DFT-PBE run on LaFe4P12 in Im-3 finished: lattice parameter along the a axis = 7.846 Å, density ρ = 5.046 g/cm^3, average nearest-neighbor distance ⟨d_NN⟩ = 2.303 Å, minimum first-shell distance around P = 2.258 Å, longest P bond length in the first coordination shell = 2.383 Å [measured: a = 7.832 Å (powder), density = 5.08 g/cm³ (X-ray density, X-ray diffraction)]
DFT (LDA) run on Al4P3As in Amm2 finished: softest optical mode frequency at q = 0 (negative if unstable) = 82.71 1/cm